DFT results

formula, space group, system, theory, remark, result, measured
tetragonal TiPtCuZn, I-4m2, -, RPA@r²SCAN, -, ΔEf -0.53 eV per atom, -
trigonal Hf2TaSe4Te2, P3m1, -, HSE06+D3(BJ), -, ΔEf -1.11 eV per atom, -
Ba2YAg5S6, C2/m, "+1% biaxial strain in the (010) plane, other dimensions held", r²SCAN0, -, theoretical minimum vertical band gap 3.243 eV, -
zinc blende gallium antimonide, F-43m, -, PET-OMAD-S+D3(BJ) (machine-learned potential), -, directionally averaged lattice thermal conductivity κL at 300 K 29.19 W/mK; mean κ_lat of the monoisotopic crystal at T = 300 K 29.98 W/mK, thermal conductivity = 40 W/(m K) (300 K)
Cu2FeSiS4, I-42m, -, r2SCAN meta-GGA, not the ground state; without LO-TO splitting, top zone-centre optical mode 492 1/cm, -
TiSnS4, P3m1, -2% biaxial strain in the (0001) plane, PET-OMat-S+D3(BJ) (machine-learned potential), -, strain energy Es 8.663 meV/atom; mean in-plane stress σ∥ (positive = tensile) -3.437 GPa, -
In2PSb, P3m1, -, MACE-MPA-0 (machine-learned potential), -, bulk modulus 49 GPa, -
trigonal CsCdYF6, P312, -, r2SCAN meta-GGA, -, mean atomic volume 21.9 Å3/atom, -
CsYIn2I4Br2, P1, -1% uniaxial strain along [001], DFT-LDA, -, mean atomic volume 40.9 Å3/atom, -
AgGaSnSe4, I-4, -, DFT (PBEsol), without LO-TO splitting, top zone-centre optical mode 242 1/cm, -
trigonal Ag2ScAlO4, P-3m1, superlattice with a 1 + 1 repeat, r2SCAN meta-GGA, -, ΔEf -2.31 eV per atom, -
orthorhombic In2Ga2P3As, Cmm2, cell parameters taken from In2Ga2P3Sb, HSE06 hybrid DFT, -, theoretical bandgap 1.07 eV, -
trigonal MgHg5Se4Te2, P3m1, (0001) in-plane biaxial strain of +1%, r2SCAN meta-GGA, -, cell parameter a 4.487 Å; c-axis lattice parameter 21.61 Å; mass density 7.044 g/cc; mean nearest-neighbour distance 2.708 Å; smallest first-neighbour distance of tellurium 2.799 Å; longest center-to-vertex distance in the Te coordination polyhedron 2.859 Å, -
monoclinic Cd3Hg3Se2Te3S, Cm, -, r²SCAN+rVV10, -, mean atomic volume 30.9 Å3/atom, -
rhombohedral FrRuF6, R-3m, -, r²SCAN+rVV10, -, mean atomic volume 18.4 Å3/atom, -
orthorhombic GaAl5P6, C222, -, HSE06 hybrid DFT, -, theoretical bandgap 2.30 eV, -